{"formula": "orthorhombic magnesium gallium telluride (MgGa2Te4)", "sg": "No. 42", "xc": "PBEsol", "average volume per atom [Å³/atom]": 31.2}
{"formula": "monoclinic tungsten molybdenum chromium carbide (WMoCr2C2)", "sg": "No. 6", "xc": "SevenNet-l3i5 (machine-learned potential)", "average volume per atom [Å³/atom]": 11.4}
{"formula": "Ag2CdSiSe2Te2", "sg": "Pc", "xc": "PBEsol", "average volume per atom [Å³/atom]": 27.6}
{"formula": "orthorhombic CaBrCl", "sg": "No. 65", "xc": "rev-vdW-DF2", "average volume per atom [Å³/atom]": 30.6}
{"formula": "cubic potassium mercury fluoride (K2HgF6)", "sg": "No. 225", "xc": "r2SCAN", "average volume per atom [Å³/atom]": 16.0}
{"formula": "ScAl6GaAs8", "sg": "P3m1", "xc": "PBEsol", "average volume per atom [Å³/atom]": 23.5}
{"formula": "rutile-type IrO2", "xc": "LDA", "average volume per atom [Å³/atom]": 10.3, "lab value": "volume = 10.68 Å³/atom (diffraction)"}
{"formula": "tetragonal scandium tin sulfide (Sc5SnS4)", "sg": "No. 87", "xc": "PBEsol", "average volume per atom [Å³/atom]": 18.6}
{"formula": "tetragonal Rb2NbBr2I4", "sg": "No. 139", "xc": "PBEsol", "average volume per atom [Å³/atom]": 37.0}
{"formula": "orthorhombic In2TeS", "sg": "No. 46", "case": "-1.2% biaxial strain in the (001) plane", "xc": "r2SCAN", "average volume per atom [Å³/atom]": 29.5}
{"formula": "gamma-MoNi3", "xc": "r²SCAN+rVV10", "average volume per atom [Å³/atom]": 11.4, "lab value": "volume = 11.90 Å³/atom (diffraction)"}
{"formula": "tetragonal Mg-Hf compound Mg5Hf3", "sg": "No. 139", "xc": "r2SCAN", "average volume per atom [Å³/atom]": 21.6}
{"formula": "C6H17SbN2O5", "sg": "P-1", "xc": "MACE-MPA-0+D3(BJ) (machine-learned potential)", "average volume per atom [Å³/atom]": 9.3}
{"formula": "trigonal Lu3PBi2", "sg": "No. 164", "case": "-0.75% biaxial strain in the (0001) plane", "xc": "PBEsol", "average volume per atom [Å³/atom]": 25.4}
{"formula": "α-AgSbS2", "sg": "C2/c", "case": "started as Cc", "xc": "r2SCAN", "average volume per atom [Å³/atom]": 24.2, "lab value": "volume = 23.17 Å³/atom (diffraction)"}
{"formula": "trigonal cesium mercury gallium fluoride (CsHgGaF6)", "sg": "No. 149", "xc": "HSE06", "average volume per atom [Å³/atom]": 20.2}
{"formula": "monoclinic magnesium vanadium oxide (Mg2V3O8)", "sg": "No. 12", "xc": "r2SCAN", "average volume per atom [Å³/atom]": 10.3}
{"formula": "triclinic C6H6AlIO2", "sg": "No. 2", "xc": "SevenNet-0+D3(BJ) (machine-learned potential)", "average volume per atom [Å³/atom]": 11.5}
{"formula": "trigonal cesium potassium phosphide (CsK5P2)", "sg": "No. 156", "xc": "PBEsol", "average volume per atom [Å³/atom]": 35.9}
{"formula": "trigonal sodium molybdenum fluoride (Na2MoF6)", "sg": "No. 162", "case": "+0.75% biaxial strain in the (10-10) plane", "xc": "PBEsol", "average volume per atom [Å³/atom]": 13.7}
{"formula": "monoclinic gallium titanium oxide (Ga4TiO8)", "sg": "No. 12", "xc": "GFN1-xTB (tight binding)", "remark": "doubtful: it relaxed to a cell whose proportions differ from the given one's by over 8%", "average volume per atom [Å³/atom]": 11.5}
{"formula": "Ba2PtNi3", "sg": "R-3m", "case": "-1% uniaxial strain along [0001]", "xc": "PET-OMat-S (machine-learned potential)", "average volume per atom [Å³/atom]": 19.4}
{"formula": "tetragonal Ta-Co-Al compound TaCo2Al5", "sg": "No. 139", "case": "at 6 GPa", "xc": "r²SCAN+rVV10", "average volume per atom [Å³/atom]": 13.0}
{"formula": "tetragonal Lu-Ir-Co compound Lu2IrCo", "sg": "No. 123", "xc": "r2SCAN", "average volume per atom [Å³/atom]": 18.3}
{"formula": "monoclinic Sb2SO5", "sg": "No. 8", "case": "at 5 GPa", "xc": "PBEsol", "remark": "doubtful: it relaxed to a cell whose proportions differ from the given one's by over 8%", "average volume per atom [Å³/atom]": 12.9}
{"formula": "tetragonal thallium bismuth antimonide (Tl4Bi3Sb)", "sg": "No. 139", "xc": "r2SCAN", "average volume per atom [Å³/atom]": 31.2}
{"formula": "AsSe2", "sg": "C2", "xc": "HSE06+D3", "average volume per atom [Å³/atom]": 27.6}
{"formula": "triclinic C28H12F4N4O2S2", "sg": "No. 2", "xc": "HSE06+D3", "average volume per atom [Å³/atom]": 11.4, "lab value": "volume = 11.58 Å³/atom (298 K, diffraction)"}
{"formula": "monoclinic Hf3SSe3Te2", "sg": "No. 8", "case": "-0.75% uniaxial strain along [010]", "xc": "r²SCAN+rVV10", "average volume per atom [Å³/atom]": 26.8}
{"formula": "Ag3PtGa3Ge2", "sg": "P-62m", "xc": "SCAN+rVV10", "average volume per atom [Å³/atom]": 17.2}
{"formula": "Ca2NiGa3Al4", "sg": "P-4m2", "xc": "r²SCAN+rVV10", "average volume per atom [Å³/atom]": 18.7}
{"formula": "W8Zn", "sg": "I4/mmm", "xc": "PET-OMat-S (machine-learned potential)", "average volume per atom [Å³/atom]": 16.0}